HSE06 run on Heusler InAu2Zr finished: calculated band gap = 0.00 eV
r2SCAN+rVV10 run on Ag2ZnSnS4 (I-42m), +1.5% biaxial strain in the (001) plane, other dimensions held finished: energy relative to the unstrained cell = 4.082 meV/atom, mean in-plane stress, positive in tension = 1.872 GPa
PBEsol+D3(BJ) run on tetragonal GaAuS2 (P4_2/m, #84) (remark: doubtful: it relaxed to a cell whose proportions differ from the given one's by over 8%) finished: formation energy = -0.39 eV per atom
PET-OMAD-S (machine-learned potential) run on trigonal Zn8SSe7 (P3m1, #156) finished: formation energy = -0.68 eV per atom
HSE06 run on TaMoCo6 (P-6m2), on the lattice of TaMoRh6 finished: net magnetic moment = 1.54 μB per atom
HSE06 run on tetragonal In2Ni3W (P4/mmm, #123) (remark: without LO-TO splitting) finished: highest zone-center phonon frequency = 218 cm⁻¹
PBEsol run on monoclinic Ga2S3 (remark: without LO-TO splitting) finished: highest zone-center phonon frequency = 393 cm⁻¹ [measured: highest zone-centre phonon 411 cm⁻¹ (powder, infrared spectroscopy)]
PBEsol run on orthorhombic ZnMgO2 (Pmmn, #59), (100)-plane biaxial strain: +1% finished: energy relative to the unstrained cell = 1.870 meV/atom, mean in-plane stress, positive in tension = 3.373 GPa